Calculated properties

Task: estimate the LDA result for VPtTe4 in P2/m (+3% biaxial strain in the (100) plane).
Answer: magnetic moment per atom 0.27 Bohr magnetons per atom

Q: What does PET-OMAD-S (machine-learned potential) give for Li₂Mg₃As₂S in P4/mmm, No. 123?
A: The Voigt–Reuss–Hill shear modulus is 25.77 GPa, the Hill Young's modulus EH is 66.74 GPa, the elastic stiffness constant C11 is 85.19 GPa, the elastic stiffness constant C12 is 51.79 GPa, the elastic stiffness constant C13 is 28.99 GPa and the elastic stiffness constant C33 is 98.45 GPa.

Q: What does LDA give for SnGeGaSb₃Te₈ in Pm, No. 6 (+1.2% uniaxial strain along [010])?
A: The density of states within about 0.4 eV of the Fermi energy is 0.402 states/eV per atom and the applied uniaxial stress (σ > 0 for tension) is 0.571 GPa.

Q: What does MS2 give for GeSnO4 in I41md (remark: doubtful: it includes the strain energy of another functional's geometry)?
A: The ΔHf is -1.71 eV per atom.

Q: What does revPBE give for ScTaO4 in C2/c (remark: doubtful: it includes the strain energy of another functional's geometry)?
A: The ΔHf is -2.92 eV per atom.

Task: estimate the GGA-PBEsol result for ordered AgMg₀.₅Hg₀.₅AsS₃ in P1, No. 1 (+1.5% uniaxial strain along [100]).
Answer: electron effective mass 0.43 m_e

Task: estimate the rev-vdW-DF2 result for Ta₄PI in P4mm, No. 99.
Answer: ΔHf -0.22 eV per atom

Task: estimate the LDA result for Sn₂CO₆ in C2, No. 5.
Answer: calculated Eg^dir 2.236 eV

Q: What does SevenNet-l3i5 (machine-learned potential) give for C49 TiSi₂ in Cmcm, No. 63?
A: The ΔHf is -0.58 eV per atom.
When TiSi2 (Fddd) is measured, the formation enthalpy is -42.9 kcal/mol (298 K).

Task: estimate the GGA-PBEsol result for Ru5GeSi2 in P2/m (remark: doubtful: it includes the strain energy of another functional's geometry).
Answer: ΔHf -0.33 eV per atom

Q: What does r²SCAN+D3(BJ) give for B₂NP in P3m1, No. 156 (at 1.5 GPa)?
A: The density of states within about 0.4 eV of the Fermi energy is 0.229 states/eV per atom.

Q: What does r²SCAN give for SnPbCd2Zn4Te8 in Pm (+2.4% biaxial strain in the (010) plane, other dimensions held)?
A: The average nearest-neighbor distance is 2.750 Å, the smallest first-neighbour distance of tellurium is 2.655 Å and the maximum first-shell bond length around tellurium is 3.031 Å.

Task: estimate the GGA-PBE result for GeSi₂O₆ in C222, No. 21 (+1% uniaxial strain along [100]) (remark: doubtful).
Answer: smallest first-neighbour distance of germanium 1.760 Å and maximum first-shell bond length around germanium 1.760 Å

Q: What does rigid-ion Morse (force field) give for Sr₃ZrTi₂O₉ in P4/mmm, No. 123?
A: The Voigt–Reuss–Hill shear modulus is 101.4 GPa, the Hill Young's modulus EH is 254.4 GPa, the elastic stiffness constant C11 is 313.6 GPa, the elastic stiffness constant C12 is 96.35 GPa, the elastic stiffness constant C13 is 105.4 GPa and the elastic stiffness constant C33 is 312.5 GPa.

Q: What does MACE-MPA-0 (machine-learned potential) give for ordered Hf₀.₂₅Zr₀.₂₅Ti₀.₅O₂ in Pm, No. 6?
A: The mean atomic volume is 11.8 Å³ per atom.

Task: estimate the GGA-PBEsol result for 3R-CuInO₂ (-0.8% biaxial strain in the (11-20) plane).
Answer: mean atomic volume 13.6 Å³ per atom
In the lab, unstrained CuInO2 (R-3m) shows a volume of 13.60 Å³/atom (diffraction).

Q: What does GGA-PBE give for ScNbO₄ in Cmmm, No. 65 (remark: doubtful: it includes the strain energy of another functional's geometry)?
A: The ΔHf is -3.02 eV per atom.

Task: estimate the PET-OMat-S (machine-learned potential) result for MgHg3Ge2Se8 in C2 (+0.8% biaxial strain in the (001) plane).
Answer: strain energy 0.715 meV atom⁻¹ and average in-plane stress (σxx + σyy)/2 (tensile > 0) 0.482 GPa

Q: What does PET-OMat-S+D3(BJ) (machine-learned potential) give for zincite (ZnO) (+1.5% uniaxial strain along [11-20])?
A: The mean atomic volume is 12.2 Å³ per atom.
As measured, unstrained ZnO (P63mc) has a volume of 11.90 Å³/atom (293 K, diffraction).

Task: estimate the LDA result for an atomically thin sheet of ZrMo₂O₈ (+0.5% biaxial strain in its plane).
Answer: CBM depth below vacuum 5.81 eV

Q: What does GGA-PBE give for ordered W₀.₅Mo₀.₅N in Pmm2, No. 25?
A: The maximum first-shell bond length around molybdenum is 2.236 Å.

Q: What does GGA-PBE give for Sr2NiTeO6 in I4/m (+1% uniaxial strain along [001]) (remark: not the ground state)?
A: The largest atomic spin magnetic moment is 1.548 μ_B, the strain energy is 0.506 meV atom⁻¹ and the applied uniaxial stress (σ > 0 for tension) is 1.227 GPa.

Task: estimate the GGA-PBEsol result for zinc-blende SnC in F-43m.
Answer: mean atomic volume 15.9 Å³ per atom

Task: estimate the r²SCAN result for NiFeF₅ in C2/c, No. 15.
Answer: magnetic moment per atom 0.43 Bohr magnetons per atom